First-principles data

Formula, Space group, Case, Theory, Remark, Result, expt.
MnPbTeO6, P312, -, revTPSS, not the ground state, total magnetic moment per atom 0.33 μB/atom, -
sodium terbium oxide (NaTbO₂), "R3̄m, rhombohedral", -, PBEsol+SOC, -, maximum local spin moment 5.737 Bohr magnetons; largest single-atom μ_orb (magnitude) 1.203 Bohr magnetons, -
B2 AuTi, -, at p = 7.5 GPa, HSEsol, -, theoretical VBM–CBM gap 0.00 eV, -
SiH₃F, "P2₁/c, monoclinic", applied [001]–[010] shear of +0.75%, LDA, -, average electron effective mass 1.09 m0, -
gallium bismuth sulfide (GaBiS), "C2/m, monoclinic", -, rev-vdW-DF2, -, volume per atom 27.0 Å^3/atom, -
BiBa₄Te₂Br, "I4/mmm, tetragonal", -, HSE06, -, ΔHf -1.86 eV per atom, -
hexagonal MoP, -, -2% (112̄0) biaxial strain, PBEsol+SOC, -, volume per atom 13.8 Å^3/atom, unstrained MoP (P-6m2): volume 14.35 Å³/atom (diffraction)
CoPd2, Immm, -, MS-B86bl, -, DOS near EF (about ±0.2 eV) 0.569 states/eV per atom; mean carrier speed at the Fermi energy 5.166 10⁵ m/s; spin polarization near the Fermi level -47.98 %; maximum local spin moment 2.166 Bohr magnetons, -
ruthenium iron zinc carbide (RuFe₂ZnC), "P4/mmm, tetragonal", +3.6% strain applied along the [001] axis, PBEsol, -, mean transverse normal strain -0.675 %, -
Ir₃Se₂Te₄, "C2/m, monoclinic", -, PET-OMat-S (machine-learned potential), -, volume per atom 23.0 Å^3/atom, -
LiKSeO₄, "I4̄m2, tetragonal", -, MACE-MPA-0 (machine-learned potential), -, ΔHf -0.95 eV per atom, -
barium manganese oxide (Ba₂MnO₄), "I4/mmm, tetragonal", -, PBEsol, -, ΔHf -2.50 eV per atom, -
ZnCu₂SiS₃Te, "Amm2, orthorhombic", "Cm-ordered, unlike-pair fraction 42%", PET-OMat-S (machine-learned potential), -, volume per atom 20.3 Å^3/atom, -
Cu₃Na₃P₂S₈, "P1, triclinic", -, PBEsol, doubtful, harmonic mean of the directional hole effective masses 1.258 m0, -
calcium rhodium oxide (Ca₂RhO₄), "I4/mmm, tetragonal", -, LAK, -, volume per atom 12.9 Å^3/atom, -
tin selenide (SnSe), "P2₁/m, monoclinic", -1% strain applied along the [100] axis, rVV10, doubtful, harmonic mean of the directional hole effective masses 0.161 m0, "unstrained SnSe (orthorhombic, Pnma): hole mass 0.15 m_e (density-of-states)"
Mo2Al3, I4/mmm, +1.2% biaxial strain in the (001) plane, AM05, -, DOS near EF (about ±0.2 eV) 0.508 states/eV per atom, -
Li-Mn-Pt compound Li₅MnPt₆, "Immm, orthorhombic", FM ordering, PBEsol, -, volume per atom 13.4 Å^3/atom, -
Ga₇NP₃As₃, "R3m, rhombohedral", at p = 4.5 GPa, PBEsol, -, theoretical VBM–CBM gap 0.00 eV, -
Ca-Pt-Pd-Pb compound Ca₂PtPdPb₄, "Amm2, orthorhombic", -, PET-MAD-S 1.6 (machine-learned potential), doubtful: it relaxed to a cell whose proportions differ from the given one's by over 8%, B0 56 GPa, -
strontium lanthanum iron oxide (Sr₂LaFe₃O₉), "P3̄m1, trigonal", -1% (0001) biaxial strain, PBEsol, -, volume per atom 10.8 Å^3/atom, -
tungsten platinum cobalt silicide (W₂PtCo₂Si₄), "P3m1, trigonal", -, r2SCAN, -, ρ_calc 10.07 g/cm³; avg. NN distance rNN 2.368 angstrom; lattice parameter a 3.876 angstrom; c-axis lattice parameter 10.05 angstrom; average of the 8 shortest interatomic distances from the Pt site 2.532 angstrom, -
Mg5NbO6, C2/m, -, PBEsol, "doubtful: a missing or small moment may come from starting with too little spin, or none", volume per atom 9.8 Å^3/atom, -
Al₂MgGeO₆, "R3, rhombohedral", constrained to the MgAl₂SnO₆ lattice, PBEsol, -, average electron effective mass 0.35 m0, -